With r2SCAN, we obtain for V (Im-3m) a density of electronic states g(E) within roughly 0.4 eV on either side of the Fermi level of 1.611 states/eV per atom, a free-carrier plasma energy averaged over all directions of 8.229 eV and an orientation-averaged ρλ product of 3.503 10⁻¹⁶ Ω m². In the lab, V (Im-3m) shows a plasma energy of 4.9 eV (295 K, Drude fit).
With PET-OMAD-S (machine-learned potential), we obtain for Ba₂SrCaS₄ (P2/m) (uniaxial [100] strain of +2.25%, laterally clamped) a min. optical phonon freq. at Γ (imag. as negative) of 63.84 cm^-1.
With HSE06, we obtain for CsK₂BiF₆ (R3) (at a pressure of 6 GPa) an atomic volume of 18.2 Å³/atom.
Calculations on BaCa (R-3m) with r2SCAN+D3(BJ) yield a formation energy from the elements of 0.07 eV/atom.
With HSE12s, we obtain for BaLa₂O₄ (Cmcm) a min. optical phonon freq. at Γ (imag. as negative) of 29.93 cm^-1.
Calculations on HgZn₃STe₃ (Amm2) with Stillinger-Weber (force field) (remark: without LO-TO splitting) yield a highest phonon wavenumber at q = 0 (without LO–TO splitting) of 404 cm^-1.
Calculations on BaCa₃Te₄ (P4/mmm) with LDA yield a Debye temperature from elastic wave velocities of 228.8 K.
Calculations on ZrTiAg (P4/mmm) (on the lattice of ZrTiCu) with optB86b-vdW yield a density of electronic states g(E) within roughly 0.2 eV on either side of the Fermi level of 0.598 states/eV per atom.
Calculations on Cu₂NiAl₃ (P4/mmm) with optB88-vdW (remark: without LO-TO splitting) yield a highest phonon wavenumber at q = 0 (without LO–TO splitting) of 330 cm^-1.
Calculations on WRuAl2 (I4/mmm) (on the lattice of WRuNi2) with r2SCAN+rVV10 yield a calculated band-gap energy of 0.00 eV.
With AM05, we obtain for Y₂Co₂Cu (Immm) (remark: doubtful: it includes the strain energy of another functional's geometry) a formation energy from the elements of -0.16 eV/atom.
With r2SCAN+D3(BJ), we obtain for N₂H₈AtCl (F-43m) (at a pressure of 1.5 GPa) a min. optical phonon freq. at Γ (imag. as negative) of 91.92 cm^-1, a direction-averaged optical dielectric constant of 3.276, a long-wavelength index of refraction (isotropic average) of 1.810 and a Δn (ne − no) of 0.000.
Calculations on Ba₂SrLa₃Ca₆ (I4mm) (-1.5% isotropic strain within the (110) plane) with r2SCAN yield a density of electronic states g(E) within roughly 0.4 eV on either side of the Fermi level of 1.409 states/eV per atom, an energy relative to the unstrained structure of 1.282 meV/atom and a mean biaxial stress (tension positive) of -0.307 GPa.
Calculations on Cs4TlI3Cl2 (P1) with TASK yield a calculated band-gap energy of 5.81 eV.
With HSE06, we obtain for Pd5IrAg2 (P2/m) a min. optical phonon freq. at Γ (imag. as negative) of 56.61 cm^-1.
With r2SCAN, we obtain for tetragonal perovskite SrHfO₃ (remark: without LO-TO splitting) a highest phonon wavenumber at q = 0 (without LO–TO splitting) of 830 cm^-1.
Calculations on MgCdZn₄O₆ (P3m1) with PBEsol yield an average electron effective mass of 0.15 m_e.
Calculations on SrPb₂SnTe₄ (P4/mmm) with PBEsol yield a hole eff. mass (directional harmonic avg.) of 0.135 m_e, an isotropic shear modulus μ (Hill approximation) of 23.95 GPa, a VRH Young's modulus of 60.42 GPa, an elastic constant C11 of 77.04 GPa and an elastic constant C12 of 46.10 GPa.
With r2SCAN+D3(BJ), we obtain for BaCaMg₄Sb₂Bi₂ (Cm) a direction-averaged optical dielectric constant of 9.742 and a long-wavelength index of refraction (isotropic average) of 3.121.
With r2SCAN, we obtain for Ge₂BiSbTe₅ (Cm) an atomic volume of 32.7 Å³/atom.
Calculations on h-BN-type ZnO (P63/mmc) with HSE12s yield an atomic volume of 11.3 Å³/atom. As measured, ZnO (P63mc) has a volume of 11.90 Å³/atom (293 K, diffraction).
With MACE-MPA-0 (machine-learned potential), we obtain for Lu3Zr (Pm-3m) a min. optical phonon freq. at Γ (imag. as negative) of 63.87 cm^-1.
With r2SCAN+D4, we obtain for Mg₂CdZn₂Te₅ (I-4m2) a static εr of 9.1.
With r2SCAN, we obtain for ScPtPdIn (F-43m) (-2.4% isotropic strain within the (111) plane) (remark: without LO-TO splitting) a highest phonon wavenumber at q = 0 (without LO–TO splitting) of 235 cm^-1.
Calculations on HfTiMoCo (P4mm) with PBEsol+SOC yield a calculated band-gap energy of 0.00 eV.
Calculations on CaMg2Sb2O8 (P-3) with r2SCAN (remark: doubtful: two programs disagree under PBEsol) yield a min. optical phonon freq. at Γ (imag. as negative) of 60.20 cm^-1.
With r2SCAN, we obtain for Zn4Mg2Se4TeS (Cm) a formation energy from the elements of -0.97 eV/atom.
With PBEsol on HSE06 bands + SOC, we obtain for TiIrMgAl (F-43m) a direction-averaged μe at 300 K of 10.77 cm² V⁻¹ s⁻¹ and a directionally averaged hole mobility at 300 K of 73.31 cm² V⁻¹ s⁻¹.
Calculations on ScSnSbTe₄ (R3m) (uniaxially strained by -1% along [0001]) with optB88-vdW yield an energy relative to the unstrained structure of 0.493 meV/atom and a uniaxial tensile stress (negative in compression) of -0.403 GPa.
Calculations on Li₂AgAsS₄ (I-42m) with SCAN yield a calculated minimum direct band gap of 2.068 eV.
With PBEsol, we obtain for SrIn5 (P6/mmm) (+1.12% shear strain between [11-20] and [0001]) a min. optical phonon freq. at Γ (imag. as negative) of 34.36 cm^-1.
Calculations on SrMgAl₄ (P6/mmm) with PET-MAD-S 1.6 (machine-learned potential) yield a formation energy from the elements of -0.16 eV/atom.